First-principles data

## Li2NaF3 (space group P2/m), -0.5% (010) biaxial strain
PBEsol results
electron effective mass m*: 0.72 mₑ

## Ni3Fe5 (space group Im-3m)
LDA results
magnetization M: 1.90 μB per atom
experiment: Fe0.625Ni0.375 (alloy): saturation moment per atom = 1.914 μB (2 K, mean moment, mainly fcc)

## Ti2Sb (space group I4/mmm)
PBE results
density of states N(E) averaged over approximately EF ± 0.2 eV: 0.956 states/eV per atom

## ordered Mg0.5Cd0.5Al2O4 (space group F-43m)
PBE results
calculated direct band gap: 3.656 eV

## GeSiO4 (space group I-4), -2.4% biaxial strain in the (110) plane
r2SCAN results
energy difference ΔE with respect to the unstrained lattice: 4.827 meV/atom
average in-plane normal stress (+ tensile, − compressive): -1.835 GPa

## zinc-blende niobium nitride
r2SCAN results
density of states N(E) averaged over approximately EF ± 0.2 eV: 0.679 states/eV per atom
mean magnitude of the group velocity on the Fermi surface: 3.816 10⁵ m/s
total energy per atom referenced to the wurtzite (B4) structure: 40.85 meV/atom

## dinickel phosphide (Ni2P) (space group Fm-3m)
PBEsol results
calculated band gap Eg: 0.00 eV
experiment: Ni2P (P-62m): band gap = 0 eV (metallic, no gap)

## bismuth selenide (Bi2Se3), two-dimensional (2D) nanosheet
HSE06@PBE results
calculated direct band gap: 1.784 eV

## Ni2MnFe (space group F-43m)
PBEsol results
remark: not the ground state; doubtful
density of states N(E) averaged over approximately EF ± 0.2 eV: 0.981 states/eV per atom

## B20 manganese monosilicide (space group P2_13), +1.6% [111] uniaxial strain
PBEsol results
lattice parameter a: 4.486 Å
ρ: 6.111 g/cm³
mean distance to the closest neighbouring atom: 2.266 Å
shortest Si–neighbor distance in the first coordination shell: 2.259 Å
first-shell Si bond distance (max.): 2.804 Å
mean transverse normal strain: -0.331 %
experiment: unstrained MnSi (B20 (FeSi type), P213): a = 4.548 Å; unstrained MnSi (P213): density = 5.9 g/cm³ (288 K)

## ordered KTa0.5Nb0.5S3 (space group Pmm2)
revTPSS results
density of states N(E) averaged over approximately EF ± 0.2 eV: 0.127 states/eV per atom

## VTiO4 (space group Imm2)
revTPSS results
magnetization M: 0.17 μB per atom

## WMoS4 (space group P-6m2), +3% uniaxial strain along [11-20]
rev-vdW-DF2 results
calculated band gap Eg: 0.76 eV
experiment: unstrained WMoS4 (alloy, P63/mmc): band gap = 1.4 eV (photoluminescence at ambient conditions)

## FeTlF4 (space group C2/c)
r2SCAN results
magnetization M: 0.00 μB per atom

## NiCoSi4 (space group R-3m), +0.75% [0001] uniaxial strain
PBEsol results
mean transverse normal strain: -0.170 %

## GaAlN2 (space group P3m1), +2% biaxial strain in the (0001) plane, other dimensions held
PBE+D3(BJ) results
electron effective mass m*: 0.22 mₑ